With PBE, we obtain for PtMgSr<sub>3</sub>O<sub>6</sub> (space group R-3c, No. 167) (under uniaxial strain of -2.4% in the [1-100] direction) a strain averaged over the two transverse directions of 0.643 %.
With PBEsol, we obtain for a sheet of PdTa2S5Se (+3% uniaxial strain along a shortest lattice vector) a DOS near E<sub>F</sub> (about ±0.2 eV) of 0.159 states/eV per atom, a strain energy E<sub>s</sub> of 8.984 meV per atom and a uniaxial membrane stress (negative in compression) of 2.851 N/m.
With r²SCAN, we obtain for Hg<sub>3</sub>S<sub>2</sub>Se (space group P3m1, No. 156) a bulk modulus K of 55 GPa.
With PBE, we obtain for MgSiN2 (space group P3m1) a theoretical min. direct gap of 1.456 eV. As measured, MgSiN2 (Pna21) has a smallest direct gap of 6.35 eV (film, optical transmittance).
With HSE06@PBE, we obtain for potassium hexabromoselenate(IV) (K<sub>2</sub>SeBr<sub>6</sub>) (space group Fm-3m, No. 225) (biaxially strained by +2.25% in the (001) plane) a theoretical min. direct gap of 2.941 eV.
With HSE06, we obtain for ZrTiO4 (space group P-4m2) (at 4 GPa) a theoretical min. direct gap of 4.053 eV. In experiments on ZrTiO4 (alloy, Pbcn) at ambient pressure, the band gap is 3.65 eV (diffuse reflectance at room temperature).
Calculations on Ga<sub>3</sub>Al<sub>3</sub>N<sub>4</sub>As<sub>2</sub> (space group P3m1, No. 156) with PET-MAD-S 1.6 (machine-learned potential) yield a mean atomic volume of 14.1 Å³ per atom.
With PBE, we obtain for Ga<sub>3</sub>InN<sub>4</sub> (space group Pm, No. 6) (under uniaxial strain of +1% in the [010] direction) a cell parameter a of 5.375 angstrom, a b lattice parameter of 3.334 angstrom, a c lattice constant of 5.735 angstrom, a crystallographic density D<sub>x</sub> of 6.141 g/cc, an avg. NN distance r<sub>NN</sub> of 1.988 angstrom and a shortest center-to-vertex distance in the Ga coordination polyhedron of 1.927 angstrom.
Calculations on CdPbTe<sub>2</sub> (space group R3m, No. 160) with PBEsol yield a theoretical energy band gap of 0.74 eV.
Calculations on ScLuMg<sub>6</sub> (space group P-6m2, No. 187) with PBEsol yield a heat of formation of -0.02 eV per atom.
Calculations on SnTiS<sub>4</sub> (space group P-3m1, No. 164) (biaxially strained by +0.8% in the (0001) plane) with SevenNet-0+D3(BJ) (machine-learned potential) (remark: without LO-TO splitting) yield a highest optical phonon frequency at Γ of 330 1/cm.
With PBE+U, we obtain for MgCr2Nb2O9 (space group Cmc21) a maximum atom-resolved spin moment of 2.960 μ_B.
With PBEsol, we obtain for a sheet of GeS (+1.5% biaxial strain in its plane) an ionisation energy of 5.19 eV.
Calculations on NbVW2 (space group P2/m) (P2/m order with 75% unlike pairs) with PBE yield a mean atomic volume of 15.9 Å³ per atom.
With PBE, we obtain for Ga<sub>4</sub>AgPt (space group P4/mmm, No. 123) a crystallographic density D<sub>x</sub> of 8.118 g/cc, an avg. NN distance r<sub>NN</sub> of 2.643 angstrom, a cell parameter a of 4.231 angstrom, a c lattice constant of 6.648 angstrom and an average distance from the Ga site to its 10 nearest neighbors of 2.938 angstrom.
Calculations on TiZrBa<sub>2</sub>O<sub>6</sub> (space group P4/mmm, No. 123) (biaxially strained by -1% in the (110) plane) with PBE yield a theoretical min. direct gap of 1.963 eV.
With r²SCAN, we obtain for a freestanding sheet of PtSnS<sub>2</sub>Se<sub>2</sub> (uniaxially strained in-plane by +1%, normal to a shortest lattice vector) (remark: doubtful) an electron affinity χ of 4.62 eV.
Calculations on trigonal Se (space group P3221) (-2% uniaxial strain along [0001]) with PBE+D3(BJ) yield a strain averaged over the two transverse directions of 1.211 %.
Calculations on Zn<sub>4</sub>S<sub>3</sub>Te (space group Cm, No. 8) with PBE+D3(BJ) (remark: without LO-TO splitting) yield a highest optical phonon frequency at Γ of 313 1/cm.
Calculations on SnMoSe4 (space group P21/m) (+1.5% shear strain between [010] and [100]) with PBE+D3(BJ) yield a DOS near E<sub>F</sub> (about ±0.4 eV) of 0.355 states/eV per atom, a strain energy E<sub>s</sub> of 0.669 meV per atom and a σ<sub>shear</sub> of 0.616 GPa.
Calculations on stannic sulfide (SnS<sub>2</sub>) (space group I-42d, No. 122) with optB88-vdW (remark: doubtful: it relaxed to a cell whose proportions differ from the given one's by over 8%) yield a theoretical min. direct gap of 1.512 eV. Experiment gives SnS2 (CdI2 type (C6), P-3m1) a smallest direct gap of 2.88 eV (direct transition, optical absorption).
With PBEsol, we obtain for Au<sub>2</sub>Sc<sub>2</sub>O<sub>3</sub>Se<sub>3</sub> (space group C2, No. 5) (under uniaxial strain of +0.5% in the [100] direction) a d<sub>max</sub> from Sc to its first coordination shell of 1.946 angstrom and a strain averaged over the two transverse directions of -0.256 %.
Calculations on Eu2Ni2Ga (space group Pbam) with PBE+U yield a cell parameter a of 6.869 angstrom, a b lattice parameter of 7.757 angstrom and a c lattice constant of 4.134 angstrom.
Calculations on Cs<sub>4</sub>H<sub>4</sub>Se<sub>3</sub>SO<sub>16</sub> (space group P1, No. 1) ([100], [010] shear strain component = +4.5%) with PBEsol yield an electron effective mass m* of 0.75 m₀.
Calculations on Sc<sub>2</sub>YN<sub>3</sub> (space group C2/m, No. 12) (under uniaxial strain of +0.75% in the [010] direction) with PBE yield a DOS near E<sub>F</sub> (about ±0.4 eV) of 0.038 states/eV per atom.
Calculations on Li2RhInO4 (space group P-3m1) with PBEsol yield a crystallographic density D<sub>x</sub> of 4.924 g/cc, an avg. NN distance r<sub>NN</sub> of 1.854 angstrom, a cell parameter a of 3.215 angstrom, a c lattice constant of 11.14 angstrom and an average distance from the In site to its 6 nearest neighbors of 2.175 angstrom.
With PET-OMat-S (machine-learned potential), we obtain for NbMnP<sub>2</sub> (space group P-3m1, No. 164) a bulk modulus K of 140 GPa.
Calculations on PbGeO<sub>4</sub> (space group Cmmm, No. 65) with SevenNet-0+D3(BJ) (machine-learned potential) (remark: doubtful: the cell is unstable against strain in DFT) yield a G<sub>Hill</sub> of 62.13 GPa, a Young's modulus E in the Hill approximation of 165.5 GPa, a Poisson's ratio (Voigt–Reuss–Hill average) of 0.332, a longitudinal sound speed in the polycrystalline material of 5.546 km s⁻¹, a transverse sound velocity v<sub>t</sub> of the polycrystalline aggregate of 2.782 km s⁻¹ and an elastic Debye temperature θ<sub>D</sub> of 407.4 K.
Calculations on Li2SrGeS4 (space group I-42m) (+1.6% biaxial strain in the (001) plane, other dimensions held) with LDA (remark: without LO-TO splitting) yield a highest optical phonon frequency at Γ of 385 1/cm.
Calculations on aluminum orthoarsenate (AlAsO<sub>4</sub>) (space group P3<sub>2</sub>21, No. 154) with PBE+D3(BJ) (remark: doubtful) yield a hole effective mass (harmonic mean over directions) of 3.844 m₀.
Calculations on Hf2V2N3 (space group R3m) with PBEsol yield a DOS near E<sub>F</sub> (about ±0.2 eV) of 0.391 states/eV per atom.
Calculations on Al<sub>7</sub>Co (space group Pmmm, No. 47) (biaxially strained by +0.5% in the (001) plane) with SevenNet-l3i5 (machine-learned potential) (remark: doubtful: it relaxed to a cell whose proportions differ from the given one's by over 8%) yield a mean atomic volume of 15.1 Å³ per atom.